When tetragonal Ba1 Co2 O8 V2 in I4$_{1}$/acd is calculated with r2SCAN+U, the Neel temperature is 11 K, the mean field temperature is 52 K, the Curie Weiss temperature is -40 K, the magnon bandwidth is 9.5 meV, the fastest magnon speed is 2.8 km/s and the slowest magnon speed is 0.72 km/s.

When tetragonal Ba2 Bi1 Ga3 Pt4 in P$\bar{4}$m2 is calculated with r²SCAN, the formation energy is -0.81 eV per atom.

When orthorhombic Ge2 Hf3 P1 in Immm is calculated with r²SCAN, the electrons per atom (filled shells, Hf 5d) is 3.0, the band centre from the Fermi level (filled shells, Hf 5d) is -3.34 eV, the electrons per atom (filled shells, Ge 4s) is 1.3, the band centre from the Fermi level (filled shells, Ge 4s) is -9.31 eV, the electrons per atom (filled shells, Ge 4p) is 3.1 and the band centre from the Fermi level (filled shells, Ge 4p) is -3.01 eV.

When alpha-SnWO$_{4}$ is calculated with r²SCAN, the elastic constant (C11) is 148 GPa, the elastic constant (C12) is 39.3 GPa, the elastic constant (C13) is 45.4 GPa, the elastic constant (C22) is 180 GPa, the elastic constant (C23) is 59.4 GPa and the elastic constant (C33) is 129 GPa.

We ran r2SCAN+rVV10 on triclinic C$_{10}$H$_{5}$F$_{3}$N$_{4}$S in P$\bar{1}$ and found that its electron mass (at 21° from [101]) is 2.6 m_e, its electron mass (at 3° from [10−1]) is 3.9 m_e and its electron mass (at 4° from the normal to the ac plane) is 34 m_e.

When monoclinic Na2 O6 Pt2 Zn1 in C2/m is calculated with r²SCAN, the formation energy is -1.23 eV per atom.

When monoclinic C$_{16}$H$_{16}$Cl$_{2}$O$_{2}$Sn in Cc is calculated with HSE06, the computed least direct gap is 5.20 eV, the computed band gap with spin-orbit coupling is 5.20 eV and the computed least direct gap with spin-orbit coupling is 5.20 eV.

When RbTlAu2Se2 in Amm2 is calculated with r2SCAN+rVV10, the bulk over shear modulus is 3.47, the longitudinal sound speed is 1.84 km/s, the transverse sound speed is 0.84 km/s, the mean sound speed is 0.95 km/s, the Debye temperature is 91 K and the minimum lattice thermal conductivity is 0.20 W/(m K).

We ran r²SCAN on MnSb in Pmma and found that its formation energy is -0.10 eV per atom. Experiment gives MnSb (P63/mmc) a formation enthalpy of -50 kJ/mol (298 K, thermochemical tables).

We ran r²SCAN on rhombohedral Bi3 Mn2 in R$\bar{3}$c and found that its site moments (Mn) is 3.89 μB and its site moments (Bi) is -0.15 μB.

We ran r2SCAN+rVV10 on tetragonal Cl12 Lu1 Rb4 Sb1 in P4/mmm and found that its band centre from the valence band top (filled shells, Sb 5s) is -10.99 eV, its electrons per atom (filled shells, Sb 5p) is 2.2, its electrons per atom (filled shells, Cl 3p) is 5.5 and its band centre from the valence band top (filled shells, Cl 3p) is -1.71 eV.

When monoclinic P2 Pd1 S3 Sc6 in C2/m is calculated with r²SCAN, the colour CIELAB (L*) is 63, the colour CIELAB (a*) is 2, the colour CIELAB (b*) is -2 and the colour CIELAB (C*) is 3.

We ran r2SCAN+U+rVV10 on tetragonal Cl12 Cs4 Fe1 Sb1 in P4/mmm and found that its hole mass (in the ab plane) is 1.9 m_e.

We ran r²SCAN on monoclinic Ba1 Cu1 Pa1 S4 in P2$_{1}$/m and found that its computed least direct gap with spin-orbit coupling is 0.67 eV.

When orthorhombic Pt1 Si1 Zn1 in Pnma is calculated with r²SCAN, the unscreened plasma energy of free electrons is 4.44 eV, the least unscreened plasma energy over polarisations is 3.74 eV, the lowest plasmon is 18.05 eV, the plasmonic quality −ε1/ε2 at 633 nm is 0.05, the sunlight absorbed by an opaque piece is 42 % and the daylight through a 10 nm film is 23 %.

When CuFeCrO4 in P4122 is calculated with r2SCAN+U, the shear modulus is 73.3 GPa, the Young's modulus is 193 GPa, the Poisson ratio is 0.32, the density is 5.38 g/cm³, the hydrostatic bulk modulus is 170 GPa and the universal anisotropy index is 0.52.

When trigonal O9 P3 Sn1 in P312 is calculated with r²SCAN, the energy above hull is 34 meV/atom, the cohesive energy is 5.14 eV/atom, the density is 2.78 g/cm³ and the formation energy with spin-orbit coupling is -2.141 eV/atom.

We ran r2SCAN+rVV10 on C8H16N2O4 in P21 and found that its mean Bader basin volume (C) is 7.2 Å³, its mean Bader basin volume (H) is 5.5 Å³, its mean Bader basin volume (O) is 16.6 Å³ and its mean Bader basin volume (N) is 12.9 Å³.

We ran r²SCAN on hexagonal Cu2 Eu1 Ga3 in P6/mmm and found that its states at the Fermi level is 0.39 per eV per atom.

When orthorhombic Au1 Pt5 Sc2 in Pbam is calculated with r²SCAN, the absorption of a small sphere in water (400 to 700 nm) is 6.9 μm²/μm³ and the absorption of a small sphere in water (700 to 1350 nm) is 2.7 μm²/μm³.

When Mn5Rh6Al in Immm is calculated with r²SCAN, the field gradient Vzz (Al) is -0.11 ×10²¹ V/m², the field gradient's asymmetry (Al) is 0.32, the quadrupole coupling size (Al) is 0.381 MHz and the highest NQR line (Al) is 0.112 MHz.

We ran r²SCAN on β′-LiZr$_{2}$(PO$_{4}$)$_{3}$ and found that its mean Bader charge (Li) is 0.91 e, its mean Bader charge (Zr) is 2.82 e, its mean Bader charge (P) is 3.91 e and its mean Bader charge (O) is -1.52 e.

We ran r²SCAN on orthorhombic Ba2 Pd3 in Cmce and found that its mean Bader basin volume (Ba) is 26.5 Å³ and its mean Bader basin volume (Pd) is 24.8 Å³.

We ran r²SCAN on Ni5Ga3Sn2 in Cmcm and found that its states at the Fermi level per eV per atom of its element (Ni 3d) is 0.45, its states at the Fermi level per eV per atom of its element (Ga 4s) is 0.037, its states at the Fermi level per eV per atom of its element (Ga 4p) is 0.21, its states at the Fermi level per eV per atom of its element (Sn 5s) is 0.040 and its states at the Fermi level per eV per atom of its element (Sn 5p) is 0.26.